Q: What does PBEsol+D3(BJ)+SOC give for Rb2SrIn (#123)?
A: The calculated band gap is 0.00 eV.

Q: What does hybrid DFT (HSE06) give for Na2TiO3 (Imm2)?
A: The calculated band gap is 5.18 eV.

Q: What does DD-r2SCANH give for double perovskite Ba2ScTaO6 (Fm-3m)?
A: The calculated band gap is 5.35 eV.
In experiments on it, the band gap is 4.66 eV (powder, diffuse reflectance).

Task: estimate the hybrid DFT (HSE06) result for Cd2Sn2AsP3 (#5).
Answer: calculated band gap 0.92 eV

Q: What does WC give for Zn3AsCl3 (#6)?
A: The calculated band gap is 1.01 eV.

Task: estimate the hybrid DFT (HSE06) result for In2Ga2PAs3 (#156) (uniaxial strain ∥ [0001]: +1.2%).
Answer: calculated band gap 0.49 eV

Q: What does DFT (LDA) give for Rb2YScSe2S2 (#10)?
A: The calculated band gap is 1.47 eV.

Task: estimate the DFT (LDA) result for ZrMo2O8 (#12) (+1.12% shear deformation between [100] and [010]).
Answer: calculated band gap 2.90 eV

Q: What does r2SCAN+D3(BJ) give for Ca2AsPS6 (#146) (+0.5% (0001) biaxial strain)?
A: The calculated band gap is 2.64 eV.

Task: estimate the OFR2 result for SnSi3 (#59) (-0.75% (010) biaxial strain).
Answer: calculated band gap 0.36 eV

Q: What does DD-RSH-CAM give for KAgF6 (#166)?
A: The calculated band gap is 6.34 eV.

Q: What does LDA+SOC give for Al3P2As (#156) (+2.25% (0001) biaxial strain)?
A: The calculated band gap is 1.26 eV.

Q: What does SOGGA11 give for Ti4Ni4In2BiSb (#82) (-1% (001) biaxial strain)?
A: The calculated band gap is 0.37 eV.

Q: What does DFT (r2SCAN) give for Sr2Ca2Ru4SiGe3 (I4mm) (+1.6% biaxial strain in the (001) plane)?
A: The calculated band gap is 0.00 eV.

Task: estimate the DFT (r2SCAN) result for SrLuAgSe3 (Cmcm).
Answer: calculated band gap 1.80 eV

Task: estimate the hybrid DFT (HSE06) result for Sr2K2AsPO8 (Amm2) (on the lattice of Sr2Ag2AsPO8).
Answer: calculated band gap 6.13 eV

Q: What does PBEsol+D3 give for Ga2SiTe (#122)?
A: The calculated band gap is 0.78 eV.

Task: estimate the HISS result for Pd2AgZn (#225).
Answer: calculated band gap 0.00 eV

Q: What does hybrid DFT (HSE06) give for SbAsP6 (#146)?
A: The calculated band gap is 1.37 eV.

Q: What does MS1 give for Hg4STe3 (P3m1)?
A: The calculated band gap is 0.00 eV.

Task: estimate the hybrid DFT (HSE06) result for ZnGeP2 (#115) (biaxially strained by +3% in the (001) plane, cell otherwise fixed).
Answer: calculated band gap 0.79 eV
Experiment gives unstrained ZnGeP2 (chalcopyrite, I-42d) a band gap of 2.2 eV (0 K, direct).

Q: What does DFT (PBEsol) give for Cu2GeSSe2 (#36) (-1.2% (010) biaxial strain) (remark: doubtful: the gap is so narrow that the bands may be crossed or inverted)?
A: The calculated band gap is 0.14 eV.

Task: estimate the rev-vdW-DF2 result for SiC (#38).
Answer: calculated band gap 0.00 eV
Experiment gives SiC (2H, P63mc) a band gap of 3.3 eV.

Task: estimate the DFT (LDA) result for Zn6ZrO8 (#225).
Answer: calculated band gap 1.17 eV

Q: What does r2SCAN+D3(BJ)+SOC give for Rb5CuSbAs (#160)?
A: The calculated band gap is 1.10 eV.

Task: estimate the DFT (r2SCAN) result for LaPbSOCl (#6).
Answer: calculated band gap 2.72 eV

Q: What does rVV10 give for PtSe2 (#166) (at 2 GPa)?
A: The calculated band gap is 0.00 eV.
As measured, PtSe2 (1T, P-3m1) has a band gap of 0.62 eV (film, bilayer, scanning tunneling spectroscopy).

Task: estimate the DFT (LDA) result for ReSTe (#216).
Answer: calculated band gap 0.00 eV

Task: estimate the DD-r2SCANH result for LiNbO3-type MgTiO3 (uniaxial strain ∥ [11-20]: +2%).
Answer: calculated band gap 5.80 eV
In experiments on unstrained MgTiO3 (geikielite, R-3), the band gap is 3.7 eV.

Task: estimate the DD-RSH-CAM result for Sr4BrCl3I4 (P1).
Answer: calculated band gap 6.66 eV

Q: What does DFT (PBEsol) give for Sr2InTaO6 (#12)?
A: The calculated band gap is 3.97 eV.
Experimentally, Sr2InTaO6 (P21/c) has a band gap of 3.84 eV (powder, diffuse reflectance).

Q: What does rVV10 give for CdGe2Cl6 (#12)?
A: The calculated band gap is 3.02 eV.